First-principles data

* Ba3CaTe2Se2 (Imm2, #44): GGA-PBEsol volume 36.0 A^3/atom
* Ti4N3 (I4/mmm, #139), external pressure of 10 GPa: rev-vdW-DF2 volume 10.3 A^3/atom
* FeCo3Pt (P21/m), -0.75% biaxial strain in the (001) plane: PET-OMat-S (machine-learned potential) volume 12.1 A^3/atom
* tetragonal dichromium boride, -1% (001) biaxial strain: HSE volume 8.9 A^3/atom; vs measured: unstrained Cr2B (I4/mcm): volume = 9.67 Å³/atom (diffraction)
* Rb2AsGeH (P21/m, #11): r²SCAN+rVV10 volume 27.8 A^3/atom
* NaNdO2 (R-3m, #166), external pressure of 6 GPa: GGA-PBEsol volume 13.7 A^3/atom
* MgAg2GeSe4 (Aem2, #39): MACE-MPA-0 (machine-learned potential) volume 27.2 A^3/atom
* C18H12N4 (P-1, #2), external pressure of 1.5 GPa: rVV10 volume 9.6 A^3/atom; vs measured: C18H12N4 (P-1) at ambient pressure: volume = 11.19 Å³/atom (295 K, diffraction)
* Pb3CdSe4 (I4/mmm, #139), external pressure of 8 GPa: WC volume 24.7 A^3/atom
* C4Cl3CoO4Pb (R3, #146): r²SCAN+rVV10+SOC volume 19.6 A^3/atom
* MgHg3STe3 (R3m, #160): r²SCAN volume 32.7 A^3/atom
* CrVO4-type aluminum orthophosphate: r²SCAN volume 9.6 A^3/atom; vs measured: AlPO4 (P3121): volume = 12.89 Å³/atom (diffraction)
* Ag2CuSiSe4 (I-42m, #121): r²SCAN volume 23.3 A^3/atom
* TaTiCo6 (I4mm): GGA-PBEsol volume 11.4 A^3/atom
* Co2PtAl3 (P4/mmm, #123): TPSS volume 12.4 A^3/atom
* GdOH (R-3m, #166): GGA-PBEsol volume 12.9 A^3/atom
* MnFeCoNi (I-4m2, #119): SevenNet-l3i5 (machine-learned potential) volume 11.2 A^3/atom
* Ca3RuO6 (C2/m, #12): GGA-PBEsol volume 12.7 A^3/atom
* Hf3ScGe4Sb4 (P-1, #2): PET-OMat-S (machine-learned potential) volume 21.2 A^3/atom
* CuAu-I ordered InGaAs2 (P-4m2): SevenNet-l3i5 (machine-learned potential) volume 26.7 A^3/atom
* TiPt2Al5 (P2/m): r²SCAN volume 15.1 A^3/atom
* CdYPd5AsP (P4mm): GGA-PBEsol volume 16.3 A^3/atom
* HfZrTi2S4Se4 (C2/m): rVV10 volume 22.8 A^3/atom
* CaCu2O3 (Pmmn): PET-OMat-S (machine-learned potential) volume 12.7 A^3/atom
* La2Sb (I4/mmm): r²SCAN volume 33.0 A^3/atom; vs measured: volume = 32.32 Å³/atom (diffraction)
* CoPd3 (R-3m, #166): GGA-PBEsol volume 13.7 A^3/atom
* BiTeSe3 (P21/m): r²SCAN volume 32.3 A^3/atom
* TaMnIr2 (Pmmm, #47), external pressure of 2 GPa: PET-OMat-S (machine-learned potential) (remark: not the ground state) volume 14.6 A^3/atom
* Pt2CoNiGe2 (P-4m2, #115): r²SCAN volume 13.5 A^3/atom
* Fe6CoNi (P-6m2, #187): MACE-MPA-0 (machine-learned potential) volume 11.9 A^3/atom
* C4H21NO6 (P21/m, #11), external pressure of 2 GPa: CHGNet 0.3.0+D3(BJ) (machine-learned potential) volume 6.9 A^3/atom; vs measured: C4H21NO6 (P21/m) at ambient pressure: volume = 8.33 Å³/atom (150 K, diffraction)
* PuNi5 (P6/mmm): r²SCAN (remark: doubtful) volume 13.4 A^3/atom; vs measured: volume = 13.62 Å³/atom (diffraction)